Calculated properties

BaSn(BO3)2 in R-3; r2SCAN meta-GGA; mean atomic volume 12.9 Å3/atom
CrO5P in P4/n, No. 85; r²SCAN+U+rVV10; mean atomic volume 10.9 Å3/atom
GaPd2Pr in Pnma, No. 62; r2SCAN meta-GGA; mean atomic volume 19.4 Å3/atom
Sc8As6Se in Fm-3m; r2SCAN meta-GGA; mean atomic volume 21.3 Å3/atom
Lu3Co11B4 in P6/mmm; r2SCAN meta-GGA; mean atomic volume 11.5 Å3/atom
Cu2InGaTe4 in I-4; r²SCAN+rVV10; mean atomic volume 28.3 Å3/atom
InAsSe in C2/m, No. 12; r²SCAN+rVV10; mean atomic volume 26.7 Å3/atom
Sc3AlB4 in P-6m2; r2SCAN meta-GGA; mean atomic volume 12.7 Å3/atom
AlNi4La2Si3 in P-4m2, No. 115; r2SCAN meta-GGA; mean atomic volume 16.4 Å3/atom
scandium aluminate in P63cm, No. 185; r2SCAN meta-GGA; mean atomic volume 10.2 Å3/atom; vs measured: ScAlO3 (Pnma): volume 9.30 Å³/atom (293 K, diffraction)
Cu3PSe3S in Cm, No. 8; r2SCAN meta-GGA; mean atomic volume 19.6 Å3/atom
Sn2Zr6O in P4/mnc, No. 128; GGA-PBEsol; mean atomic volume 19.5 Å3/atom